AM05 gives sodium ferrite (NaFeO2) (C2/m) a net magnetic moment μ of 0.00 μ_B/atom. Experiment gives NaFeO2 (R-3m) a saturation moment per atom of 1.25 μB (in a saturating field, pulsed-field magnetization to 25 T).
GGA-PBEsol predicts that full-Heusler MnCo2Si (+6.75% [110]/[001] shear strain) has a net magnetic moment μ of 1.25 μ_B/atom. In experiments on unstrained MnCo2Si (L2_1 full Heusler, Fm-3m), the saturation moment per atom is 1.275 μB.
LDA gives CoAg3 (Imm2) (using the Ru3Co cell parameters) a net magnetic moment μ of 0.31 μ_B/atom.
GGA-PBEsol gives Zn3Mn2VTi2 (Amm2) ((001)-plane biaxial strain: +3%) (remark: doubtful) a net magnetic moment μ of 0.43 μ_B/atom.
LDA predicts that Ni2RhFe (Fm-3m) (using the FeCoNi2 cell parameters) has a net magnetic moment μ of 0.72 μ_B/atom.
GGA-PBE predicts that cubic perovskite SRO has a net magnetic moment μ of 0.31 μ_B/atom. When SrRuO3 (orthorhombic) is measured, the saturation moment per atom is 0.28 μB (low temperature).
GGA-PBEsol predicts that FeLiCs4Br8 (P4/mmm) (under biaxial strain of +4.5% in the (001) plane, other dimensions fixed) has a net magnetic moment μ of 0.21 μ_B/atom.
rSCAN predicts that IrLaBa2O6 (R-3) (under biaxial strain of +2.4% in the (0001) plane, other dimensions fixed) has a net magnetic moment μ of 0.20 μ_B/atom.
GGA-PBE predicts that Zn12Mn5Lu2 (R-3m) has a net magnetic moment μ of 0.12 μ_B/atom.
vdW-DF-C09 predicts that L21 TiRh2Mn has a net magnetic moment μ of 1.19 μ_B/atom.
PBE+U gives V3CrHgO10 (C2/m) a net magnetic moment μ of 0.13 μ_B/atom.
GGA-PBE gives CrWO6 (P4/mmm) (using the WMoO6 cell parameters) a net magnetic moment μ of 0.00 μ_B/atom.
LDA predicts that manganese(II) chloride (MnCl2) (P-3m1) (remark: not the ground state) has a net magnetic moment μ of 1.67 μ_B/atom.
PBE+D3(BJ) gives Pt2VSe4Te2 (P-3m1) (under an applied pressure of 4 GPa) a net magnetic moment μ of 0.17 μ_B/atom.
RPBE gives Co6MoNb (P4/mmm) a net magnetic moment μ of 0.22 μ_B/atom.
GGA-PBEsol predicts that an isolated sheet of nickel oxide (NiO) has a net magnetic moment μ of 0.51 μ_B/atom.
GGA-PBEsol gives NiAsO3 (R3c) (remark: not the ground state) a net magnetic moment μ of 0.35 μ_B/atom.
rSCAN gives FeCo (Pm-3m) a net magnetic moment μ of 2.41 μ_B/atom. Experiment gives FeCo (Pm-3m) a saturation moment per atom of 2.5 μB (0 K).
r²SCAN gives spinel cobalt gallate a net magnetic moment μ of 0.00 μ_B/atom.
GGA-PBE gives NiFeMnO4 (Imma) (under an applied pressure of 7.5 GPa) a net magnetic moment μ of 0.14 μ_B/atom.
r²SCAN predicts that VTiO4 (Pc) (+3.38% [001]/[010] shear strain) has a net magnetic moment μ of 0.17 μ_B/atom.
PW91 predicts that CuCo2Ta (P3m1) has a net magnetic moment μ of 0.74 μ_B/atom.
PBE+U predicts that V2SbO5 (I41/amd) has a net magnetic moment μ of 0.41 μ_B/atom.
PBE+U predicts that Cd3MnO4 (P4/mmm) has a net magnetic moment μ of 0.00 μ_B/atom.